Computed values

Calculations on InTe (space group P63/mmc) with DFT (LDA) yield a lowest optical phonon at the zone centre (negative if imaginary) of 18.17 cm⁻¹.
With DFT (PBEsol), we obtain for FeCoO2 (space group P-3m1) an energy of formation of -0.74 eV per atom.
Calculations on Ag2BrI (space group R3m) with DFT (PBE) yield a calculated smallest direct gap of 1.104 eV.
Calculations on tetragonal ordered SrHf$_{0.5}$Zr$_{0.5}$O$_{3}$ (space group I4/m) (-1.5% biaxial (001) strain at constant perpendicular cell length) with DFT (LDA) yield a mean electron mass of 0.66 electron masses.
In experiments on FeNi (P4/mmm), the volume is 11.49 Å³/atom (diffraction). Calculations on rhombohedral FeNi (space group R$\bar{3}$m) with DFT (PBEsol) yield a volume of 10.7 Å³ per atom.
With DFT (PBEsol), we obtain for rhombohedral AlBiSc$_{2}$O$_{6}$ (space group R3) (uniaxially strained by -1% along [0001]) a lattice constant a of 5.352 Å, a lattice constant c of 14.18 Å, a density of 5.976 g/cm³, a mean distance to the nearest neighbour of 2.002 Å, a shortest distance from Al to its first shell of neighbours of 1.936 Å and a longest distance from Al to its first shell of neighbours of 1.976 Å.
With DFT (LDA), we obtain for tetragonal ordered Al$_{0.75}$Ga$_{0.25}$Te (space group I422) (under 3 GPa) a volume of 24.5 Å³ per atom.
Calculations on orthorhombic ordered In$_{0.5}$Al$_{0.25}$Ga$_{0.25}$P$_{0.75}$As$_{0.25}$ (space group Pmm2) with HSE06@PBE yield a calculated band gap of 1.54 eV.